With PBE, we obtain for VTaO<sub>4</sub> in Cmmm (ε<sub>biax</sub> = -0.8% in the (001) plane) a first-shell Ta bond distance (max.) of 2.011 Å and a perpendicular strain ε<sub>⊥</sub> along the (001) normal of 0.635 %.

Calculations on V<sub>2</sub>S<sub>5</sub> in I4/mmm with LDA yield a volume of 28 A^3/atom.

With SevenNet-0 (machine-learned potential), we obtain for Ni<sub>3</sub>Si<sub>5</sub>Sb in P3m1 a volume of 15 A^3/atom.

With r2SCAN+D4, we obtain for AlInZn<sub>2</sub>O<sub>5</sub> in P6<sub>3</sub>/mmc a calculated minimum direct band gap of 2.172 eV.

Calculations on Ti<sub>2</sub>ZrN<sub>3</sub> in Immm (ε<sub>biax</sub> = +0.5% in the (001) plane) with r2SCAN yield a volume of 11 A^3/atom.

With PBE, we obtain for Sn<sub>4</sub>Si<sub>3</sub>C in P3m1 a heat of formation of 0.4 eV atom⁻¹.

With rev-vdW-DF2, we obtain for MgCuO2 in P4mm, no. 99 a volume of 10 A^3/atom.

With r2SCAN, we obtain for MoPt in P4/mmm a lowest zone-center optical phonon frequency (negative if imaginary) of 130.0 cm-1.

Experiment gives Pb4Pt (P4/nbm) a volume of 26.55 Å³/atom (diffraction). With PBEsol, we obtain for Pb<sub>4</sub>Pt in P4/nbm a volume of 27 A^3/atom.

Calculations on Ni<sub>3</sub>PtCo<sub>2</sub>Fe<sub>2</sub> in Pmm2 with PBE yield a total magnetic moment per atom of 1.4 Bohr magnetons per atom.

With PBEsol, we obtain for GaAgSeTe in P3m1 (-2.4% axial strain in the [0001] direction) a mean strain normal to the load axis of 0.979 %.

With SevenNet-l3i5+D3(BJ) (machine-learned potential), we obtain for YScO3 in P3m1 a volume of 12 A^3/atom.

Calculations on Ni<sub>4</sub>Fe in C2/m (+1.6% axial strain in the [100] direction) with CHGNet 0.3.0 (machine-learned potential) yield a strain-induced change in total energy of 1.194 meV per atom and an axial stress under uniaxial loading (tensile positive) of 2.319 GPa.

With PBEsol, we obtain for TiBa<sub>3</sub>O<sub>5</sub> in I4/mcm a unit cell dimension a of 7.258 Å, a cell parameter along the c axis of 11.84 Å, a crystal density of 5.747 g/cm^3 and an average nearest-neighbor distance of 2.218 Å.

Calculations on PtPdSi2 in P21/m (-1% biaxial strain in the (010) plane) with PET-OMat-S (machine-learned potential) yield a strain-induced change in total energy of 1.896 meV per atom and an average in-plane stress (tensile positive) of -2.018 GPa.

With PBEsol, we obtain for CoNiCu in P3m1 (remark: doubtful: it includes the strain energy of another functional's geometry) a heat of formation of 0.1 eV atom⁻¹.

Calculations on Ni<sub>4</sub>YB in P6/mmm with PET-OMat-S (machine-learned potential) yield a volume of 12 A^3/atom.

Calculations on SrZnNF in P4/nmm with SevenNet-0+D3(BJ) (machine-learned potential) yield a heat of formation of -1.6 eV atom⁻¹.

Calculations on ordered Zr<sub>0.5</sub>Hf<sub>0.5</sub>GeSi in C2 (at the lattice parameters of ZrTiGe<sub>2</sub>Si<sub>2</sub>) with r2SCAN yield a calculated bandgap energy of 0.0 eV.

Calculations on HfZr3O8 in I-42m (+1.5% biaxial strain in the (110) plane) with PBEsol yield a perpendicular strain ε<sub>⊥</sub> along the (110) normal of -1.174 %.

Calculations on Mo<sub>3</sub>TaTe<sub>8</sub> in P-6m2 with SCAN (remark: doubtful) yield an electronic density of states near the Fermi level (within about 0.4 eV) of 0.253 states/eV per atom.

With PBE, we obtain for CdInAlO4 in R3m a unit cell dimension a of 3.362 Å, a cell parameter along the c axis of 27.27 Å, a crystal density of 5.940 g/cm^3, an average nearest-neighbor distance of 2.018 Å, a shortest center-to-vertex distance in the Cd coordination polyhedron of 2.179 Å and a first-shell Cd bond distance (max.) of 2.190 Å.

Calculations on Au<sub>2</sub>S in Cmcm with PBE yield a calculated minimum direct band gap of 0.509 eV.

Calculations on AlInO<sub>3</sub> in R-3c (at the lattice parameters of YAlO<sub>3</sub>) with HSE06@PBE yield a calculated bandgap energy of 3.5 eV.

With PBE, we obtain for TaAlO<sub>4</sub> in C2/m (sheared by +3% between the [010] and [001] axes) an average nearest-neighbor distance of 1.884 Å, a shortest center-to-vertex distance in the Al coordination polyhedron of 1.841 Å and a first-shell Al bond distance (max.) of 2.006 Å.

With PBEsol, we obtain for ordered Mg<sub>0.5</sub>Zn<sub>0.5</sub>O in Pmn2<sub>1</sub> an electron band mass of 0.26 m0.

Calculations on ordered Ge<sub>2.5</sub>Si<sub>0.5</sub>N<sub>4</sub> in I-4 with PBE+D3(BJ) yield a calculated minimum direct band gap of 2.186 eV.

With WC, we obtain for VHfLi<sub>2</sub>O<sub>4</sub> in P4/mmm an electronic density of states near the Fermi level (within about 0.2 eV) of 0.257 states/eV per atom, a spin polarization P close to the Fermi level of 46.43 % and a largest single-site spin moment (m<sub>max</sub>) of 1.598 μB.

When CoPdO2 (R-3m) is measured, a = 2.831, c = 17.746 Å (delafossite 3R, hexagonal setting, powder X-ray diffraction). With PBE, we obtain for delafossite CoPdO<sub>2</sub> a unit cell dimension a of 2.861 Å, a cell parameter along the c axis of 17.83 Å, a crystal density of 7.776 g/cm^3, an average nearest-neighbor distance of 1.936 Å, a shortest center-to-vertex distance in the O coordination polyhedron of 1.912 Å and a first-shell O bond distance (max.) of 2.010 Å.

With PBEsol, we obtain for Pd<sub>2</sub>CoRuSi<sub>8</sub> in P4mm an electronic density of states near the Fermi level (within about 0.4 eV) of 0.295 states/eV per atom.

With PBE0@PBE, we obtain for a free-standing 2D crystal of Sn<sub>2</sub>HfS<sub>5</sub>Se (in-plane ε<sub>xx</sub> = ε<sub>yy</sub> = +2.4%) an ionization energy of 7.2 eV.

With PBEsol, we obtain for ordered W<sub>0.25</sub>Mo<sub>0.75</sub> in P2/m (ε<sub>biax</sub> = +1.5% in the (001) plane) an electronic density of states near the Fermi level (within about 0.2 eV) of 0.588 states/eV per atom, a strain-induced change in total energy of 9.791 meV per atom and an average in-plane stress (tensile positive) of 6.878 GPa.